DFT-PBEsol predicts that Ba2YTaF12 (barium yttrium tantalum fluoride) (C222, orthorhombic) (-2% axial strain in the [010] direction) has a calculated band gap of 4.76 eV.
optB88-vdW gives TaNiAl2 intermetallic (I4/mmm, tetragonal) (at 4.5 GPa) a calculated band gap of 0.00 eV.
DFT-PBEsol gives Cd4TeSSe2 (P3m1, trigonal) (under biaxial strain of +3% in the (0001) plane) (remark: doubtful: the gap is so narrow that the bands may be crossed or inverted) a calculated band gap of 0.09 eV.
In the lab, unstrained LiBr (rock salt, Fm-3m) shows a band gap of 7.6 eV (mostly low-temperature values). HSE06@PBE predicts that LiBr (lithium bromide) (Fm-3m, cubic) (lattice fixed to that of LiCl) has a calculated band gap of 6.86 eV.
DFT-PBEsol predicts that TiSiO4 (C2/m) (+1.5% uniaxial strain along [010]) has a calculated band gap of 2.48 eV.
GW (G0W0@PBE) predicts that Ba2TiSnO6 (barium titanium tin oxide) (Pmm2, orthorhombic) has a calculated band gap of 3.03 eV.
When In0.5Al0.5P (alloy, F-43m) is measured, the smallest direct gap is 2.69 eV (film, 5 K). B3PW91 gives ordered In0.5Al0.5P (P-4m2, tetragonal) a calculated band gap of 2.79 eV.
DFT-PBE predicts that ZrAl8 intermetallic (I4/mmm, tetragonal) (lattice fixed to that of ZrGa8) has a calculated band gap of 0.00 eV.
DFT-HSE06 gives Ga6AlP2As5 (R3m) (+2% uniaxial strain along [0001]) a calculated band gap of 1.57 eV.
Experiment gives In0.4Ga0.6As (alloy, F-43m) a band gap of 0.9 eV (polycrystal, direct, n-type, extrapolated to 0 K, optical absorption). HSE06+D3(BJ) gives ordered In0.4Ga0.6As (Imm2, orthorhombic) a calculated band gap of 0.84 eV.
HSE03 gives ZnSnS2 (zinc tin sulfide) (P-6m2, hexagonal) a calculated band gap of 0.87 eV.
DFT-r2SCAN predicts that an atomically thin sheet of GeSe2 (+0.8% in-plane biaxial strain) has a calculated band gap of 0.26 eV.
DFT-PBE gives Ni2Pt2GeSi3 (Pm, monoclinic) (at 7.5 GPa) a calculated band gap of 0.00 eV.
DFT-r2SCAN predicts that Nb2CN (C2/m, monoclinic) (+1.5% axial strain in the [100] direction) has a calculated band gap of 0.00 eV.
DFT-HSE06 gives Bi2FeAlO6 (R3) (+6.75% shear strain between [1-100] and [0001]) (remark: doubtful: the step to a band edge, which was taken from another method's bands, may not hold here) a calculated band gap of 3.21 eV.
r2SCAN+D3(BJ)-ATM gives LiGa3 (Pm-3m) a calculated band gap of 0.00 eV.